First-principles data

GGA-PBEsol run on Co1 Ni2 Pt1 Si4 in Pm, under biaxial strain of +1% in the (001) plane finished: atomic volume = 12.6 Å3/atom
optB88-vdW run on NaGaSSe in R3m finished: atomic volume = 25.3 Å3/atom
GGA-PBEsol run on Ge1 O8 Sn1 Ti2 in P3, at p = 1.5 GPa finished: atomic volume = 20.5 Å3/atom
r2SCAN meta-GGA run on lithium gallate in P3m1 finished: atomic volume = 11.0 Å3/atom; vs experimental value: LiGaO2 (Pna21): volume 10.75 Å³/atom (diffraction)
GGA-PBEsol run on Ge1 Nb1 Si3 Ti3 in Pm finished: atomic volume = 14.8 Å3/atom
GGA-PBEsol run on indium monosulfide in I4/mcm, +2.25% strain applied along the [110] axis finished: atomic volume = 24.4 Å3/atom; vs experimental value: unstrained InS (Pnnm): volume 23.29 Å³/atom (diffraction)
r2SCAN meta-GGA run on titanium nitride, +1% strain applied along the [110] axis finished: atomic volume = 9.6 Å3/atom; vs experimental value: unstrained TiN (Fm-3m): volume 9.51 Å³/atom (diffraction)
MACE-MPA-0 (machine-learned potential) run on C1 Mo1 N1 Zr1 in R3m finished: atomic volume = 11.3 Å3/atom